DFT results

When cerium substituting for lanthanum in tetragonal BaLa2ZnS5 (I4/mcm, #140) (substituted fraction x = 1/8) is calculated with r2SCAN, the total magnetization of the cell is 1 μ_B and the maximum site-projected spin moment is 0.994 μ_B. When cadmium substituting for indium (site 1 of 3) in orthorhombic In5GaSb6 (Pmm2, #25) (substituted fraction x = 1/20) is calculated with r2SCAN (remark: doubtful), the ΔE_sub is 0.46 eV. When In3Ga4P2As5 (Cm) is calculated with PBEsol, the polycrystalline shear modulus in the Voigt-Reuss-Hill approximation is 36.68 GPa, the E_Hill is 92.78 GPa, the max. Γ phonon freq. (computed cell) is 347.1 cm-1, the Voigt-Reuss-Hill Poisson ratio ν_VRH is 0.265, the hardness (Vickers, empirical estimate) is 5.538 GPa and the v_L (polycrystal) is 4.692 km/s. We ran HSE06 on cubic ordered Hf0.5Zr0.5Ir2 (F-43m, #216) and found that its max. Γ phonon freq. (computed cell) is 257.7 cm-1, its Voigt-Reuss-Hill Poisson ratio ν_VRH is 0.280, its v_L (polycrystal) is 5.189 km/s, its polycrystalline transverse sound velocity is 2.867 km/s and its θ_D^el is 373.4 K. When tetragonal W2IrPt (P4/mmm, #123) is calculated with PET-OMat-S (machine-learned potential), the elastic stiffness c44 is 192.9 GPa, the Voigt-Reuss-Hill Poisson ratio ν_VRH is 0.271, the v_L (polycrystal) is 5.019 km/s, the polycrystalline transverse sound velocity is 2.812 km/s and the θ_D^el is 374.6 K. We ran PBEsol on vanadium substituting for chromium in tetragonal Ta3CrC4 (P4/mmm, #123) (substituted fraction x = 1/4) and found that its density of states within about 0.4 eV of the Fermi energy is 0.421 states/eV per atom, its spin polarisation near the Fermi level is 12.12 %, its total magnetization of the cell is 4.731 μ_B and its maximum site-projected spin moment is 1.701 μ_B. We ran LDA on a (001)-oriented surface of tetragonal Ta2WC3 (I4/mmm, #139) (d_slab = 6.6 Å) and found that its work function Φ is 4.05 eV. When orthorhombic BaAg2HfSe4 (I222, #23) is calculated with PET-MAD-S 1.6 (machine-learned potential), the polycrystalline shear modulus in the Voigt-Reuss-Hill approximation is 11.43 GPa, the E_Hill is 30.94 GPa, the Voigt-Reuss-Hill Poisson ratio ν_VRH is 0.353, the v_L (polycrystal) is 2.839 km/s, the polycrystalline transverse sound velocity is 1.353 km/s and the θ_D^el is 148.9 K. When the (0001) surface of VSn2 (P6222) (9.7 Å film) is calculated with HSE06 (remark: doubtful), the work function Φ is 4.16 eV. When cubic SrPdP (P2_13, #198) is calculated with LDA, the density of states within about 0.4 eV of the Fermi energy is 0.396 states/eV per atom. We ran r2SCAN on NaNb3O8 (Ibam) and found that its lattice parameter along the a axis is 7.344 Å, its b is 10.27 Å and its c-axis lattice parameter is 7.091 Å. In experiments on it, a = 7.324, b = 10.31, c = 7.043 Å (diffraction, on the paper's own axes). When a (001)-oriented surface of cubic LaFeF6 (Fm-3m, #225) (d_slab = 12.8 Å) is calculated with r2SCAN, the CBM depth below vacuum is 5.56 eV. We ran OFR2 on cadmium substituting for aluminum in B2 CoAl (Pm-3m, #221) (substituted fraction x = 1/16) and found that its density of states within about 0.4 eV of the Fermi energy is 0.449 states/eV per atom. We ran HISS on a (11-20)-oriented surface of trigonal MgPbSnSe3 (P3m1, #156) (d_slab = 10.3 Å) and found that its computed minimum direct band gap is 1.266 eV. We ran OFR2 on monoclinic ordered Hf0.75Zr0.25N (C2/c, #15) and found that its density of states within about 0.4 eV of the Fermi energy is 0.303 states/eV per atom. We ran LDA on magnesium substituting for titanium in HfGa2-type TiAl2 (12.5% Mg doping) and found that its density of states within about 0.4 eV of the Fermi energy is 0.452 states/eV per atom.